| compound | space group | case | observed | theory | remark | result |
|---|---|---|---|---|---|---|
| Cs2YAgF6 | Fm-3m | (110) surface, 6.6 Å film | - | r2SCAN+D3(BJ) | - | ionisation energy 6.40 eV |
| WCr3O8 (tungsten chromium oxide) | Cmmm, No. 65 | neutral Cr vacancy defect (site 1 of 2), supercell of 24 atoms | - | DFT (PBEsol) | - | average outward displacement of the defect's nearest neighbors 0.165 angstrom; greatest distance moved by any host atom 0.269 angstrom |
| L12 Ni3Fe | Pm-3m, No. 221 | (111) face, d_slab = 6.0 Å | - | DFT (LDA) | - | total magnetic moment per atom 1.19 Bohr magnetons per atom |
| Ba2CdAs2 (barium cadmium arsenide) | Cmc21, No. 36 | - | volume = 32.18 Å³/atom (150 K, diffraction) | DFT (PBEsol) | - | average volume per atom 31.4 A^3/atom |
| InGaTe2 (indium gallium telluride) | - | 2D sheet | - | HSEsol | - | computed largest gap near EF 1.917 eV; computed energy gap between occupied and unoccupied states 1.917 eV |
| L12 Ni3Pd | Pm-3m, No. 221 | - | - | MACE-MPA-0 (machine-learned potential) | - | formation energy 0.04 eV/atom |
| CoPd3Si8 (cobalt palladium silicide) | Pmmm, No. 47 | - | - | DFT (PBEsol) | - | average volume per atom 14.8 A^3/atom |
| SnPb3O4 (tin lead oxide) | - | 2D sheet | - | DFT (PBE) | doubtful | electron affinity 2.56 eV |
| CsKMnH6 (cesium potassium manganese hydride) | F-43m, No. 216 | (110) face, d_slab = 6.0 Å | - | DFT (PBEsol) | - | total magnetic moment per atom 0.33 Bohr magnetons per atom |
| Ta5NbC2N | P1, No. 1 | - | - | MACE-MPA-0 (machine-learned potential) | - | S-wave velocity of the polycrystalline material 2.771 km/s; elastic Debye temperature θD 385.0 K |
| Ge7Si5 | P1 | Sb substituting for Ge (next to 3 Ge and 1 Si), 1 in 21 | - | DFT (r2SCAN) | - | substitution energy 1.12 eV |
| wilkmanite (trinickel tetraselenide) | - | (110) face, d_slab = 3.5 Å | - | DFT (PBEsol) | - | work function Φ 4.90 eV |
| Zn2SSe | R3m, No. 160 | neutral interstitial H, supercell of 28 atoms | - | DFT (PBE) | - | net spin magnetisation per cell 0.926 Bohr magnetons; largest local magnetic moment (spin contribution) 0.180 Bohr magnetons |
| SnPb2S3 | Immm | (010) surface, 8.8 Å film | - | DFT (r2SCAN) | - | electron affinity 3.38 eV |
| cubic SrTaO3 | - | - | - | DFT (PBEsol) | - | average DOS within approximately ±0.4 eV of the Fermi level 0.220 states/eV per atom |
| CsRbO2 (cesium rubidium oxide) | Imm2, No. 44 | (100) face, d_slab = 6.3 Å | - | DFT (r2SCAN) | - | electron affinity 0.87 eV |